DFT results

Task: estimate the r2SCANh result for AuCdCsS2 (Cmme).
Answer: heat of formation -0.91 eV atom⁻¹

Task: estimate the r2SCAN+rVV10 result for NiInSb (F-43m).
Answer: heat of formation -0.19 eV atom⁻¹

Q: What does r2SCAN+rVV10 give for scheelite-type AsLaO4?
A: The heat of formation is -2.66 eV atom⁻¹.
In the lab, AsLaO4 (P21/c) shows a formation enthalpy of -1556.9 kJ/mol (298 K).

Task: estimate the r²SCAN result for Al3LaPd2 (P6/mmm).
Answer: heat of formation -0.88 eV atom⁻¹

Task: estimate the r²SCAN result for In2Rh3Y (P-3m1).
Answer: heat of formation -0.71 eV atom⁻¹

Q: What does r2SCAN+rVV10 give for AuKS (Cmcm)?
A: The heat of formation is -0.84 eV atom⁻¹.

Task: estimate the r2SCAN+rVV10 result for Pd4AuIn (P4/mmm).
Answer: heat of formation -0.36 eV atom⁻¹

Task: estimate the r2SCAN+rVV10 result for BiIn2GaS6 (P21/m).
Answer: heat of formation -0.72 eV atom⁻¹

Q: What does r²SCAN give for CrIr6O36Sc17 (P1)?
A: The heat of formation is -2.96 eV atom⁻¹.

Task: estimate the r²SCAN result for Ca2GaPt2 (C2/c).
Answer: heat of formation -1.05 eV atom⁻¹

Q: What does r²SCAN give for Co4Fe3Si (R-3m)?
A: The heat of formation is -0.31 eV atom⁻¹.

Q: What does r²SCAN give for LuNiRu (Imma)?
A: The heat of formation is -0.42 eV atom⁻¹.

Q: What does r²SCAN give for Be17Ta2 (R-3m)?
A: The heat of formation is -0.20 eV atom⁻¹.

Task: estimate the r²SCAN result for LuNiIr (Imma).
Answer: heat of formation -0.73 eV atom⁻¹

Q: What does r²SCAN give for GaNOZn (Pmc21)?
A: The heat of formation is -1.11 eV atom⁻¹.

Task: estimate the r²SCAN result for Au5Pt4 (I4/mmm).
Answer: heat of formation 0.06 eV atom⁻¹

Q: What does HSE give for NaReO4 (I41/a)?
A: The heat of formation is -1.79 eV atom⁻¹.
As measured, it has a formation enthalpy of -1043.5 kJ/mol.

Task: estimate the r²SCAN result for Cu3Er2Si (Pmm2).
Answer: heat of formation -0.47 eV atom⁻¹

Q: What does HSE give for SrZrGe2O7 (P21/c)?
A: The heat of formation is -2.54 eV atom⁻¹.

Task: estimate the r²SCAN result for Ni5Pt2 (C2/m).
Answer: heat of formation -0.08 eV atom⁻¹

Task: estimate the HSE06+D3 result for S16SbTe7 (R-3m).
Answer: heat of formation 0.12 eV atom⁻¹

Task: estimate the HSE result for Ba8Ti3Nb4O24 (P3m1).
Answer: heat of formation -3.08 eV atom⁻¹

Q: What does r²SCAN give for GeNbZr (I4/mmm)?
A: The heat of formation is -0.78 eV atom⁻¹.

Task: estimate the r²SCAN result for Au3CaPd2 (P6/mmm).
Answer: heat of formation -0.50 eV atom⁻¹

Q: What does r²SCAN give for GeNi4O8Ti (F-43m)?
A: The heat of formation is -1.80 eV atom⁻¹.

Task: estimate the r2SCAN+rVV10 result for AsLaPt3 (P4/nmm).
Answer: heat of formation -0.98 eV atom⁻¹

Q: What does r2SCAN+U give for La2CoO4 (P42/ncm)?
A: The heat of formation is -3.03 eV atom⁻¹.

Q: What does r2SCAN+U give for geikielite (MgO3Ti)?
A: The heat of formation is -3.25 eV atom⁻¹.
In the lab, MgO3Ti (R-3) shows a formation enthalpy of -1570 kJ/mol (298 K, Kubaschewski's thermochemical tables).

Q: What does optB88-vdW give for Ba2Bi (I4/mmm)?
A: The heat of formation is -0.88 eV atom⁻¹.

Q: What does r²SCAN give for Ce2Ni5C3 (P4/mbm)?
A: The heat of formation is -0.31 eV atom⁻¹.

Q: What does r²SCAN give for Ta5Ga2C3 (R-3m)?
A: The heat of formation is -0.61 eV atom⁻¹.

Q: What does r²SCAN give for BRh4 (P4/mbm) (NM calculation)?
A: The heat of formation is 0.13 eV atom⁻¹.